{"formula": "ZrSeTe", "sg": "P21/m", "xc": "HSE06+D3(BJ)", "theoretical HOMO-LUMO gap [eV]": 0.000}
{"formula": "As1 Ga3 P2", "sg": "P3m1", "case": "Sn dopant on a Ga site (site 2 of 6), site fraction 1/24", "xc": "r2SCAN+D3(BJ)", "remark": "doubtful: the moment doesn't fit the electron count, so bands are partly filled on this k-mesh", "net spin magnetic moment per cell [Bohr magnetons]": 0.555, "largest local spin magnetic moment μ_spin [Bohr magnetons]": 0.050}
{"formula": "Ga5 Ge1", "sg": "Cmmm", "xc": "SG4", "N(E) within ~0.2 eV of E_F [states/eV per atom]": 0.364}
{"formula": "In6 La1 Ni4", "sg": "I-42m", "xc": "PET-OMat-S (machine-learned potential)", "bulk modulus B [GPa]": 86}
{"formula": "Pt7Pd2", "sg": "P-31m", "case": "(0001) surface, 6.8 Å film", "xc": "MS-PBEl", "electron work function [eV]": 5.8}
{"formula": "Mg1 Ni1 Sn2(100) surface", "sg": "Cmmm", "case": "9.2 Å thick film", "xc": "MACE-MPA-0 (machine-learned potential)", "E_surf [J m⁻²]": 0.7}
{"formula": "Cl6 K1 Na1 Sn2", "sg": "R3", "case": "neutral vacancy on the Sn sublattice (3-fold site), 30-atom supercell, elemental reference states", "xc": "r2SCAN+D3(BJ)-ATM", "E_f [eV]": 1.3}
{"formula": "K3 Nb2 O9 Ta1", "sg": "Pm", "case": "S dopant on an O site (site 3 of 9), site fraction 1/18", "xc": "GW (G₀W₀@r2SCAN)", "theoretical largest spacing between adjacent energy levels near the Fermi level [eV]": 3.174, "theoretical HOMO-LUMO gap [eV]": 3.174}
{"formula": "Fe4 W1 Zn1", "sg": "F-43m", "xc": "BLYP", "N(E) within ~0.4 eV of E_F [states/eV per atom]": 0.939, "spin polarization near E_F [%]": -9.90, "largest local spin magnetic moment μ_spin [Bohr magnetons]": 1.687}
{"formula": "Hf3 S4 Se2", "sg": "P31m", "xc": "HSE06+D3", "theoretical lowest direct bandgap [eV]": 2.416}
{"formula": "Na2SrPbCl6", "sg": "R3", "case": "neutral Na-on-Sr antisite, 40-atom cell", "xc": "r2SCAN+rVV10", "theoretical largest spacing between adjacent energy levels near the Fermi level [eV]": 4.575, "theoretical HOMO-LUMO gap [eV]": 0.000}
{"formula": "Pd5 Si1 Sn1", "sg": "P4/mmm", "case": "neutral vacancy on the Pd sublattice (12-fold site), simulation box of 28 atoms", "xc": "optB88-vdW", "N(E) within ~0.4 eV of E_F [states/eV per atom]": 0.249}
{"formula": "NaCl-type lutetium bismuthide", "xc": "LDA+SOC", "N(E) within ~0.4 eV of E_F [states/eV per atom]": 0.202}
{"formula": "Al3 As2 Ga1 P2", "sg": "P3m1", "xc": "PET-MAD-S 1.6 (machine-learned potential)", "formation enthalpy [eV atom⁻¹]": -0.6}
{"formula": "Ta1 Ti1 W2(010) surface", "sg": "Imm2", "case": "9.0 Å thick film", "xc": "HSE06 hybrid DFT", "N(E) within ~0.2 eV of E_F [states/eV per atom]": 0.599}
{"formula": "Re1 S1 Te1", "sg": "F-43m", "case": "Cd dopant on a Re site, site fraction 1/16", "xc": "HSE06 hybrid DFT", "theoretical largest spacing between adjacent energy levels near the Fermi level [eV]": 0.215, "theoretical HOMO-LUMO gap [eV]": 0.000}
{"formula": "Nb1 Pd2 Pt5", "sg": "I4/mmm", "case": "neutral vacancy on the Pt sublattice (next to 4 Nb and 8 Pt), 32-atom supercell, elemental reference states", "xc": "optB88-vdW", "remark": "doubtful: it includes the strain energy of another functional's geometry", "E_f [eV]": 0.9}
{"formula": "Br6 K2 U1", "sg": "Fm-3m", "xc": "r2SCAN meta-GGA", "average volume per atom [Å3/atom]": 36}
{"formula": "Ta2O5 (tantalum pentoxide)", "sg": "Cmmm", "case": "Pd dopant on a Ta site, site fraction 1/8", "xc": "HLE17", "net spin magnetic moment per cell [Bohr magnetons]": 1, "largest local spin magnetic moment μ_spin [Bohr magnetons]": 0.332}
{"formula": "Cs2K2CdP2", "sg": "R-3m", "xc": "r2SCAN meta-GGA", "electron band mass [m₀]": 0.32}
{"formula": "TiSi2-type RuAl2(010) surface", "case": "8.0 Å thick film", "xc": "r2SCAN meta-GGA", "E_surf [J m⁻²]": 2.6}
{"formula": "VFe14Ir", "sg": "Cmmm", "case": "neutral Fe vacancy (site 3 of 6), 32-atom cell, from the pure elements", "xc": "vdW-DF2", "remark": "doubtful: it includes the strain energy of another functional's geometry", "E_f [eV]": 1.1}
{"formula": "CsAgCl2", "sg": "P4/nmm", "case": "(100) surface, 5.0 Å film", "xc": "WC", "CBM depth below vacuum [eV]": 2.9}
{"formula": "Ir1 S1 Sb1", "sg": "Pca2_1", "xc": "SevenNet-l3i5 (machine-learned potential)", "average volume per atom [Å3/atom]": 19, "experiment": "volume = 18.23 Å³/atom (diffraction)"}
{"formula": "Al1 As1 Ga1 P1", "sg": "P3m1", "case": "Ge dopant on a P site, site fraction 1/9", "xc": "HSE06 hybrid DFT", "remark": "doubtful", "net spin magnetic moment per cell [Bohr magnetons]": 0.250, "largest local spin magnetic moment μ_spin [Bohr magnetons]": 0.033}
{"formula": "Al5 P3 Sb2(100) surface", "sg": "Imm2", "case": "8.1 Å thick film", "xc": "r2SCAN+rVV10", "theoretical lowest direct bandgap [eV]": 1.450}
{"formula": "MoPd2", "sg": "R-3m", "case": "(0001) surface, 13.5 Å film", "xc": "MEAM (force field)", "E_surf [J m⁻²]": 1.1}
{"formula": "Sc7 Y3(010) surface", "sg": "C2/m", "case": "9.4 Å thick film", "xc": "PET-MAD-S 1.6 (machine-learned potential)", "E_surf [J m⁻²]": 1.2}
{"formula": "Cu1 In1 O3", "sg": "R3m", "case": "Cl dopant on an O site (site 3 of 3), site fraction 1/21", "xc": "PBEsol+DMFT", "maximum dynamically screened moment of a d shell in the paramagnetic state [Bohr magnetons]": 0.231, "max. instantaneous d moment [Bohr magnetons]": 0.917}
{"formula": "Ag1 Al2 Si1 Sr1(010) surface", "sg": "Imm2", "case": "10.9 Å thick film", "xc": "vdW-DF-C09", "N(E) within ~0.2 eV of E_F [states/eV per atom]": 0.369}
{"formula": "La2 Ni1 Sn4(110) surface", "sg": "Amm2", "case": "4.8 Å thick film", "xc": "r2SCAN meta-GGA", "average nearest-neighbor distance ⟨d_NN⟩ [Å]": 2.776, "extent of the slab's atomic coordinates along the surface normal [Å]": 3.663, "separation of the closest pair of atoms [Å]": 2.494}
{"formula": "Au4 Hf1 V1(101) surface", "sg": "P4/mmm", "case": "9.6 Å thick film", "xc": "PET-OMat-S (machine-learned potential)", "E_surf [J m⁻²]": 1.6}